Simulation summary

Compound; Symmetry; System; observed; Functional; Remark; Result
FeSi; P6_3/mmc; initial structure: wurtzite; FeSi (phase not stated): saturation moment per atom 0.1 μB (5 K, disordered alloy, per Fe atom, magnetisation measurements); PBEsol; -; total magnetic moment per atom 0.65 μB/atom
GeSi2C2Sn; Imm2; -; -; PET-OMat-S (machine-learned potential); -; "modulus of rigidity (Hill average) 62.20 GPa; VRH Young's modulus 152.6 GPa; Poisson's ratio ν_H in the Hill approximation 0.226; speed of sound (longitudinal, polycrystalline) 6.000 km s⁻¹; polycrystalline shear wave velocity 3.569 km s⁻¹; elastic-constant Debye temperature T_D 472.9 K"
PbGe3; Cmcm; -; -; r2SCAN; without LO-TO splitting; top zone-centre optical mode 263 cm⁻¹
Ni; Fm-3m; -; volume 10.94 Å³/atom (diffraction); rSCAN; -; average volume per atom 10.5 Å^3/atom